Computed values

rhombohedral GeSi₇ (R3m, rhombohedral), biaxially strained by -2.25% in the (0001) plane
functional: GGA-PBEsol
strain component in the direction normal to (0001): 1.060 %

B2 TaRu (Pm-3m)
functional: AM05
volume: 15.5 Å³/atom
lab value: volume 16.19 Å³/atom (diffraction)

CuAu-ordered AlInAs₂
functional: GGA-PBE
CBM effective mass: 0.06 m_e

tetragonal BaCdBiF (P4/nmm, tetragonal), -1% uniaxial strain parallel to [001]
functional: r²SCAN
theoretical E_gap: 0.45 eV

hexagonal ScB₅N₆ (P6̄m2, hexagonal)
functional: DFT-LDA
remark: doubtful: it includes the strain energy of another functional's geometry
E_f: -0.39 eV/atom

orthorhombic KTlAl₂H₈ (Cmmm, orthorhombic)
functional: RPBE
remark: doubtful
orientationally averaged effective hole mass (harmonic average): 0.711 m_e

In3AlAs4 (Pmm2), on the lattice of In3AlP4
functional: GGA-PBE
orientationally averaged effective hole mass (harmonic average): 0.105 m_e

rhombohedral AuMnC₂O₆ (R3̄, rhombohedral), 20 GPa
functional: r²SCAN
density of states within about 0.2 eV of the Fermi energy: 0.280 states/eV per atom
spin polarization near EF: 99.69 %
highest spin magnetic moment among all atomic sites: 3.587 Bohr magnetons